DFT results

compound & space group & system & experimental value & functional & remark & result \\
\hline
HgZn2SeTe2 & Pm & neutral H interstitial, 24-atom cell & - & WC & - & calculated widest gap near the Fermi level 0.227 eV; calculated gap between filled and empty levels 0.000 eV \\
Hg5ZnS6 & P3m1 & Cd substituting for Hg (site 2 of 5), 1 in 20 & - & hybrid DFT (HSE06) & - & calculated widest gap near the Fermi level 0.704 eV; calculated gap between filled and empty levels 0.704 eV \\
ZnMgSeTe & R3m & neutral vacancy on the Te sublattice, 28-site supercell & - & DFT (PBEsol) & - & calculated widest gap near the Fermi level 0.592 eV; calculated gap between filled and empty levels 0.592 eV \\
RbBS$_3$ & P2$_1$/c & Rb-site K, 1 out of 8 & - & DFT (PBEsol) & doubtful: the cell isn't fully relaxed & calculated widest gap near the Fermi level 2.203 eV; calculated gap between filled and empty levels 2.203 eV \\
SbSeO & - & free-standing 2D crystal & - & HSEsol & - & calculated widest gap near the Fermi level 1.980 eV; calculated gap between filled and empty levels 1.980 eV \\
AlIn$_3$Sc$_2$N$_6$ & P31m & - & - & DSH & - & calculated widest gap near the Fermi level 2.705 eV; calculated gap between filled and empty levels 2.705 eV \\
cubic Hf$_3$N$_4$ & I$\bar{4}$3d & Hf-site Cr, 1 out of 12 & undoped Hf3N4 (cubic (c-Hf3N4), I-43d): band gap = 1.8 eV & DD-RSH-CAM & - & calculated widest gap near the Fermi level 0.738 eV; calculated gap between filled and empty levels 0.349 eV; net spin moment of the cell 2 μB; largest spin moment on one atom 2.764 μB \\
Zn$_2$Si$_2$P$_3$As & C2 & - & - & hybrid DFT (HSE06) & - & calculated widest gap near the Fermi level 1.918 eV; calculated gap between filled and empty levels 1.918 eV \\
SnCdP$_2$ chalcopyrite & - & Sn-site Ag, 1 out of 8 & undoped SnCdP2 (I-42d): band gap = 1.23 eV (77 K, direct, A transition, photoluminescence) & AK13 & - & calculated widest gap near the Fermi level 1.116 eV; calculated gap between filled and empty levels 0.000 eV \\
HgNaCsS$_2$ & Cmme & Hg-site In, 1 out of 6 & - & DFT (PBEsol) & - & calculated widest gap near the Fermi level 1.319 eV; calculated gap between filled and empty levels 0.147 eV \\
Au$_2$K$_3$RbSb$_2$ & Pm & - & - & RS-DDH & - & calculated widest gap near the Fermi level 1.704 eV; calculated gap between filled and empty levels 1.704 eV \\
Cd$_7$S$_3$SeTe$_3$ & R3m & neutral vacancy on the Cd sublattice (site 7 of 7), 42-site supercell & - & HSE12 & doubtful: the moment doesn't fit the electron count, so bands are partly filled on this k-mesh & calculated widest gap near the Fermi level 1.263 eV; calculated gap between filled and empty levels 0.000 eV; net spin moment of the cell 1 μB; largest spin moment on one atom 0.282 μB \\
VCdNaO$_4$ & Cmcm & O-site Cl (2-fold site), 1 out of 16 & - & r2SCAN+rVV10 & doubtful & calculated widest gap near the Fermi level 2.532 eV \\
ramsdellite TiO$_2$ & - & - & TiO2 (anatase, I41/amd): band gap = 3.2 eV (bulk) & PBEsol+U & - & calculated widest gap near the Fermi level 2.804 eV; calculated gap between filled and empty levels 2.804 eV \\
BiAlCd$_2$O$_6$ & R3 & Cd-site Ag (site 2 of 2), 1 out of 8 & - & hybrid DFT (HSE06) & doubtful & calculated widest gap near the Fermi level 1.169 eV \\
Zn$_7$CdS$_6$Te$_2$ & Cm & neutral Li interstitial, 32-site supercell & - & DFT (LDA) & - & calculated widest gap near the Fermi level 0.596 eV; calculated gap between filled and empty levels 0.000 eV \\
FePO$_4$ & P$\bar{1}$ & neutral vacancy on the O sublattice (site 1 of 4), 36-site supercell & - & PBE0 & - & calculated widest gap near the Fermi level 3.356 eV; calculated gap between filled and empty levels 3.356 eV; net spin moment of the cell 0.000 μB; largest spin moment on one atom 4.113 μB \\
Be$_2$Ge$_2$PAs$_3$ & C2 & - & - & DFT (LDA) & - & calculated widest gap near the Fermi level 0.615 eV; calculated gap between filled and empty levels 0.615 eV \\
AlInZnTe$_4$ & I$\bar{4}$ & - & - & DFT (LDA) & - & calculated widest gap near the Fermi level 0.962 eV; calculated gap between filled and empty levels 0.962 eV \\
double perovskite WCaSr$_2$O$_6$ & P2$_1$/c & - & band gap = 3.51 eV (double perovskite, powder, optical gap quoted from earlier work) & hybrid DFT (HSE06) & - & calculated widest gap near the Fermi level 4.706 eV; calculated gap between filled and empty levels 4.706 eV \\
wurtz-stannite HgCu$_2$SiSe$_4$ & - & Cu-site Bi, 1 out of 8 & - & hybrid DFT (HSE06) & - & calculated widest gap near the Fermi level 0.875 eV; calculated gap between filled and empty levels 0.170 eV \\
Ga7P3As3Sb & Imm2 & - & - & hybrid DFT (HSE06) & - & calculated widest gap near the Fermi level 1.345 eV; calculated gap between filled and empty levels 1.345 eV \\
Cs2PbCl2At2 & I4/mmm & neutral Pb vacancy, 35-atom cell & - & hybrid DFT (HSE06) & - & calculated widest gap near the Fermi level 3.386 eV; calculated gap between filled and empty levels 0.089 eV; largest spin moment on one atom 0.141 μB \\
In5Al3N8 & Pm & C substituting for N (site 1 of 6), 1 in 16 & - & hybrid DFT (HSE06) & - & calculated widest gap near the Fermi level 1.425 eV; calculated gap between filled and empty levels 0.000 eV \\
HfTi2Pt4Sb4 & I-42m & Zr substituting for Ti, 1 in 8 & - & BEEF-vdW & - & calculated widest gap near the Fermi level 0.819 eV; calculated gap between filled and empty levels 0.819 eV \\
Ag$_2$SiS$_3$ & P2$_1$/c & - & - & DD-PBE0 & - & calculated widest gap near the Fermi level 2.615 eV; calculated gap between filled and empty levels 2.615 eV \\
Pb$_5$S$_2$Se$_3$ & C2/m & Pb-site In (next to 6 Se), 1 out of 15 & - & hybrid DFT (HSE06) & - & calculated widest gap near the Fermi level 0.737 eV; calculated gap between filled and empty levels 0.000 eV \\
M'-type TaYO$_4$ & - & - & optical gap = 5.1 eV (at an unstated temperature, from absorption and luminescence, on a powder) & revPBE0 & - & calculated widest gap near the Fermi level 6.469 eV; calculated gap between filled and empty levels 6.469 eV \\
SnZnSc$_2$N$_4$ & Pm & - & - & WC & - & calculated widest gap near the Fermi level 0.808 eV; calculated gap between filled and empty levels 0.808 eV \\
Ga$_4$ZnMgO$_8$ & R3m & - & Zn0.5Mg0.5Ga2O4 (alloy, spinel, Fd-3m): optical gap = 4.75 eV (single crystal, pseudo-direct, optical absorption) & GW (G0W0@HSE06) & - & calculated widest gap near the Fermi level 4.942 eV; calculated gap between filled and empty levels 4.942 eV \\
3R-GaSe & - & - & band gap = 2.1 eV (Photoluminescence) & HSE06+D3(BJ) & - & calculated widest gap near the Fermi level 1.859 eV; calculated gap between filled and empty levels 1.859 eV \\
Pt$_2$SnS$_4$Se$_2$ & P3m1 & neutral Se antisite on the Sn site, 36-site supercell & - & rVV10 & - & calculated widest gap near the Fermi level 0.297 eV; calculated gap between filled and empty levels 0.297 eV \\